First-principles data

hexagonal Li1 P1 Sr1 in P-6m2, no. 187, (11-20) biaxial strain, ε = -2.4% by HSE06 (remark: without LO-TO splitting) → highest Γ-point phonon frequency 459 cm⁻¹
trigonal Ga4 In2 P1 Sb5 in P3m1, no. 156 by PBEsol (remark: without LO-TO splitting) → highest Γ-point phonon frequency 332 cm⁻¹
hexagonal zinc selenide, (10-10) biaxial strain, ε = -1.5% by r²SCAN (remark: without LO-TO splitting) → highest Γ-point phonon frequency 224 cm⁻¹; vs measured: unstrained ZnSe (zinc blende, F-43m): highest zone-centre phonon = 205 cm⁻¹ (powder, 300 K, Raman scattering)
monoclinic iodyl fluoride (IO2F) in Cc, no. 9, (010) plane strained biaxially by +3%, remaining dimensions unchanged by rVV10 (remark: without LO-TO splitting) → highest Γ-point phonon frequency 820 cm⁻¹
CaPdPtGe2 in I-4m2 by PBEsol (remark: without LO-TO splitting) → highest Γ-point phonon frequency 238 cm⁻¹
Sc4MgAg in P4/mmm by MACE-MPA-0 (machine-learned potential) (remark: without LO-TO splitting) → highest Γ-point phonon frequency 218 cm⁻¹
monoclinic C1 Mo2 N2 Ti1 in Cm, no. 8 by SevenNet-l3i5 (machine-learned potential) (remark: without LO-TO splitting) → highest Γ-point phonon frequency 629 cm⁻¹
La3Zn2Al in P4/mmm by PBEsol (remark: without LO-TO splitting) → highest Γ-point phonon frequency 205 cm⁻¹